First-principles data

YMnO3 in P63cm by r²SCANh -> local spin moment on Mn 3.23 Bohr magnetons [measured: ordered moment 2.9 μB (hexagonal, for Mn, 30 K, neutron powder diffraction)]